DFT results

IrCo₅Al₆ in Cmmm by DFT (LDA) => near-Fermi-level density of states (DOS, window half-width ≈ 0.4 eV) 0.453 states/eV per atom
BaTeF₆ in C2 by DFT-PBEsol => cell volume per atom 17 Å³/atom [expt.: BaTeF6 (Fdd2): volume = 16.11 Å³/atom (diffraction)]
FeCoNi₃ in Cmcm by SOGGA => magnetization M 1.3 μB/atom
AlB₂ in P6/mmm, cell parameters taken from MgB₂ by WC => near-Fermi-level density of states (DOS, window half-width ≈ 0.2 eV) 0.145 states/eV per atom
BiAs₃Se₆ in P2₁/m, (001)-plane biaxial strain: +0.75% by PET-MAD-S 1.6 (machine-learned potential) => strain energy E_s 0.489 meV atom⁻¹, mean in-plane stress (negative in compression) 0.368 GPa
LiMgRh₈Zn₂Ga₄ in I4/mmm by DFT-r2SCAN => cell volume per atom 13 Å³/atom
Pb₂Ti₂O₅ in P4/mmm by DFT-HSE06 => theoretical band gap 0.0 eV
NaMg₅ in P6/mmm by SevenNet-l3i5 (machine-learned potential) => elastic tensor component C44 13.22 GPa, Poisson's ratio (Hill) 0.289, aggregate compressional wave velocity V_P 5.362 km s⁻¹, polycrystalline shear wave velocity 2.923 km s⁻¹, elastic Debye temperature θ_D 322.3 K
AuBSe₂ in I-42d by vdW-DF-C09 => theoretical band gap 0.7 eV
Hg₃PdGa₂Al₃ in P-62m by DFT-r2SCAN => elastic tensor component C11 82.00 GPa, elastic tensor component C12 75.87 GPa, elastic tensor component C13 65.12 GPa, elastic tensor component C33 76.23 GPa, elastic tensor component C44 -9.52 GPa
β-ZrSi in Cmcm, -2% uniaxial strain along [001] by OFR2 => near-Fermi-level density of states (DOS, window half-width ≈ 0.2 eV) 0.266 states/eV per atom, mean Fermi velocity ⟨v_F⟩ 4.929 10⁵ m/s
Ge₂As₂Te₅ in P-3m1, +1.5% strain applied along the [0001] axis by r2SCAN+rVV10 => cell volume per atom 28 Å³/atom